lutetium bismuth oxide LuBiO2 (R-3m) by PBEsol -> volume 17.3 Å3/atom
CsCl-type AlFe, -1% uniaxial strain along [110] by MEAM (force field) -> volume 12.4 Å3/atom [experiment: unstrained AlFe (Pm-3m): volume 12.32 Å³/atom (diffraction)]
Cu5Co3PtNi (P4mm) by PBEsol -> volume 11.5 Å3/atom
Fe-Rh-Zn compound Fe4Rh5Zn (P4/mmm) by r2SCAN -> volume 13.4 Å3/atom
C4H21NO6 (P2_1/m), at 1 GPa by CHGNet 0.3.0+D3(BJ) (machine-learned potential) -> volume 7.3 Å3/atom [experiment: C4H21NO6 (P21/m) at ambient pressure: volume 8.33 Å³/atom (150 K, diffraction)]
Mo4S6TeSe (P1) by PET-OMat-S+D3(BJ) (machine-learned potential) -> volume 18.6 Å3/atom
Mg-Ru-In compound MgRuIn (Amm2) by vdW-DF-cx -> volume 16.9 Å3/atom
beta-As2Te3 by HSE06+D3 -> volume 27.4 Å3/atom [experiment: As2Te3 (C2/m): volume 28.25 Å³/atom (diffraction)]
Rh-Pt-Cu-Al compound RhPtCu2Al2 (Fmm2) by HSEsol+SOC -> volume 13.9 Å3/atom
Zr-Ta-Nb compound ZrTaNb (P3m1), -1.2% biaxial strain in the (0001) plane by SevenNet-0 (machine-learned potential) -> volume 19.5 Å3/atom
Al4S2Se3 (C2/m) by r2SCAN -> volume 19.6 Å3/atom
vanadium indium germanide V2InGe (P4/mmm) by r2SCAN -> volume 16.0 Å3/atom
C8H18N2O4 (C2/m) by rVV10 -> volume 8.1 Å3/atom [experiment: volume 8.38 Å³/atom (298 K, diffraction)]
C2H2N2O (Pnma) by LDA -> volume 9.9 Å3/atom
V4ZnAlC2 (P-6m2) by r2SCAN+D3(BJ) -> volume 11.6 Å3/atom
CSbV2 (P6_3/mmc) by PET-OMat-S (machine-learned potential) -> volume 13.6 Å3/atom
Fe5Zn (Cmmm) by MACE-MPA-0 (machine-learned potential) -> volume 12.1 Å3/atom
uranium nickel phosphide UNi2P2 (I4/mmm), +2.25% uniaxial strain along [110] by PBEsol -> volume 13.7 Å3/atom
Zr-Cu-Cd compound ZrCu4Cd (F-43m) by HSE12 -> volume 14.6 Å3/atom
Fe3Au8 (C2/m), spins alternating (010) planes by PBEsol -> volume 15.8 Å3/atom
Nb-Co compound NbCo7 (Fm-3m) by r2SCAN -> volume 11.5 Å3/atom
ordered ZnSe0.5Te0.5 (Pmmn) by PBEsol -> volume 20.5 Å3/atom
r-BN (R3m), at 1.5 GPa by r2SCAN+rVV10 -> volume 8.5 Å3/atom [experiment: BN (F-43m) at ambient pressure: volume 5.91 Å³/atom (diffraction)]
cesium indium fluoride Cs3InF6 (Fm-3m) by SCAN+rVV10 -> volume 22.4 Å3/atom